Calculated properties

When RbPbF3 [Pnma] is calculated with HSE, the calculated VBM–CBM gap is 4.54 eV.

We ran GGA-PBE on hexagonal B₄MnRe [P6̄m2, no. 187] and found that its shear modulus of elasticity is 258 GPa and its E-modulus is 607 GPa.

We ran r²SCAN on Li5Cu9Al2Si4 [Pmm2] and found that its atomic volume is 12.0 Å^3/atom.

We ran r²SCAN on tetragonal Ba₂O₄Rh [I4/mmm, no. 139] (remark: the magnetic order is undecided) and found that its magnetization M is 0.16 μB per atom.

When Cu3Mo2Cl9 [R32] is calculated with r²SCAN+rVV10, the calculated VBM–CBM gap is 1.80 eV.

We ran GGA-PBEsol on tetragonal B₄Ru₂Tc₂Th [P4₂, no. 77] and found that its crystal density is 9.90 g/cc and its total DOS at the Fermi energy is 0.81 per eV per atom.

We ran r²SCAN on orthorhombic CrCsI₆Mn [Cmcm, no. 63] and found that its magnetization M is 0.89 μB per atom.

When hexagonal Al₅C₃N [P6₃/mmc, no. 194] is calculated with GGA-PBE, the crystal density is 3.02 g/cc, the energy relative to the most stable decomposition products is 45 meV per atom and the E_coh per atom is 5.44 eV atom⁻¹. In experiments on Al5C3N (P63mc), the density is 3.039 g/cm³ (X-ray density, X-ray diffraction).

When rhombohedral F₁₂Ni₃Sr₂ [R3̄, no. 148] is calculated with r²SCAN+U, the E_f is -2.80 eV atom⁻¹.

We ran r²SCAN+rVV10 on rhombohedral CdI₃Li [R3m, no. 160] and found that its E_f is -0.93 eV atom⁻¹.

When Sr2MgO2Cl2 [C2/m] is calculated with HSE, the calculated VBM–CBM gap is 5.21 eV.

When tetragonal HgLiSe₂Tl [I4̄m2, no. 119] is calculated with r²SCAN, the crystal density is 7.39 g/cc, the energy relative to the most stable decomposition products is 32 meV per atom and the E_coh per atom is 2.49 eV atom⁻¹.

When SnP2S6 [C2] is calculated with HSE06+D3, the atomic volume is 21.7 Å^3/atom.

When infinite-layer FeO₂Sr [P4/mmm, no. 123] is calculated with r²SCAN+U fit to orders, the magnon bandwidth from energy mapping is 66 meV, the paramagnetic Curie temperature θ_p by total-energy mapping of magnetic orders is -504 K, the magnon velocity from energy mapping is 25.1 km/s and the molecular-field Néel point (fit to ordered spin states) is 498 K.

We ran r²SCAN+rVV10 on tetragonal BiFS₂Sr [P4/nmm, no. 129] and found that its E_f is -2.03 eV atom⁻¹.

We ran r²SCAN on MgMn6In2Ga2Sn2 [P6/mmm] and found that its atomic volume is 18.3 Å^3/atom.

When Mn2Fe2Ge [Cmcm] is calculated with r²SCAN, the crystal density is 7.73 g/cc, the E_coh per atom is 3.99 eV atom⁻¹ and the total DOS at the Fermi energy is 0.503 per eV per atom.

When rhombohedral BrCs₂H [R3̄m, no. 166] is calculated with r²SCAN, the clamped-ion permittivity ε_∞ computed with the r2SCAN functional is 2.68.

We ran r²SCAN+U+rVV10 on orthorhombic KMnO₂ [Pmma, no. 51] and found that its atomic volume is 12.9 Å^3/atom.

We ran r²SCAN on orthorhombic BeO₃Si [Ibam, no. 72] and found that its magnetization M is 0.00 μB per atom.

When rhombohedral GeO₃Ti [R3̄, no. 148] is calculated with r²SCAN+rVV10, the crystal density is 4.06 g/cc, the energy relative to the most stable decomposition products is 114 meV per atom and the E_coh per atom is 5.99 eV atom⁻¹.

When orthorhombic F₁₁Mn₆O [Amm2, no. 38] is calculated with r²SCAN+U, the atomic volume is 12.8 Å^3/atom.

We ran r²SCAN on CrMoN2 [R3m] and found that its E_f is -0.63 eV atom⁻¹.

When tetragonal BaBe₂Pt₂ [I4/mmm, no. 139] is calculated with GGA-PBE, the E_f is -0.60 eV atom⁻¹.

We ran r²SCAN on monoclinic GaH₆LiMg [P2/c, no. 13] and found that its atomic volume is 10.1 Å^3/atom.

When H3B7O9 [R3] is calculated with GGA-PBE, the atomic volume is 26.5 Å^3/atom.

When orthorhombic GeTeZr [Pnma, no. 62] is calculated with r²SCAN, the crystal density is 7.35 g/cc, the energy relative to the most stable decomposition products is 84 meV per atom, the E_coh per atom is 4.76 eV atom⁻¹ and the total DOS at the Fermi energy is 0.12 per eV per atom. Measurements on GeTeZr (tetragonal, P4/nmm) find a density of 7.66 g/cm³ (X-ray density).

When orthorhombic F₄NaTm [Pmn2₁, no. 31] is calculated with r²SCAN (remark: 4f moments left out), the magnetization M is 0.00 μB per atom.

We ran an optimally tuned hybrid with spin-orbit coupling on monoclinic AlN₃SiSr [P2₁, no. 4] and found that its calculated VBM–CBM gap is 5.20 eV.

We ran r²SCAN on Na5GaO4 [P-4m2] and found that its atomic volume is 14.1 Å^3/atom. Experiment gives Na5GaO4 (Pbca) a volume of 13.79 Å³/atom (diffraction).

When orthorhombic HgTe₃Tl₄ [Iba2, no. 45] is calculated with r²SCAN+rVV10, the atomic volume is 32.5 Å^3/atom.

When monoclinic As₄K₄Ra₂Sn [Cc, no. 9] is calculated with HSE, the calculated E_g (direct) is 1.10 eV and the calculated energy gap including spin-orbit interaction is 1.02 eV.